Compound; Symmetry; System; Functional; Remark; Average volume per atom [A^3/atom]; experiment
Hf₂ZrC₂; R3̄m; -; r2SCAN-L; -; 15.2; -
Ti₅TaAl₂C₄; P3̄m1; -; AM05; -; 12.6; -
Cd₂ZnSe₃; P3m1; -; CHGNet 0.3.0 (machine-learned potential); -; 27.8; -
CsRbK₂ZnP₂; R3m; -; DFT-HSE06; -; 38.3; -
WNbC₂; R3m; -; HSE12s+SOC; -; 10.7; -
SnSi₂; Imma; (001) in-plane biaxial strain of -2.25%; DFT-PBEsol; -; 23.5; -
V2O5; P-1; at 6 GPa; SevenNet-0 (machine-learned potential); -; 11.9; V2O5 (Pmmn) at ambient pressure: volume = 12.80 Å³/atom (292 K, diffraction)
WMoTe₃Se; Cm; -; r2SCAN+rVV10; -; 24.4; -
anti-ReO3 Cu₃N; -; (110) in-plane biaxial strain of +0.8%; MS2; -; 13.7; unstrained Cu3N (Pm-3m): volume = 13.87 Å³/atom (diffraction)
ordered Cd₀.₂Zn₀.₈Se; R3m; -; Stillinger-Weber (force field); -; 23.7; -
D022 WNi₃; -; -; SevenNet-l3i5 (machine-learned potential); -; 12.0; -
TlFeS₂; C2/m; -; DFT-r2SCAN; "not the ground state; doubtful"; 22.1; volume = 23.69 Å³/atom (diffraction)
TaPtAl; F-43m; -; DFT-r2SCAN; -; 18.3; -
SnSeS₄; P2/m; -; rVV10; -; 22.7; -
LaPdIn2; Fm-3m; -; DFT (LDA); -; 21.9; LaPdIn2 (Cmcm): volume = 23.24 Å³/atom (diffraction)
FeIr₃; P4/mmm; (110) in-plane biaxial strain of +1.2%; TM; -; 13.7; -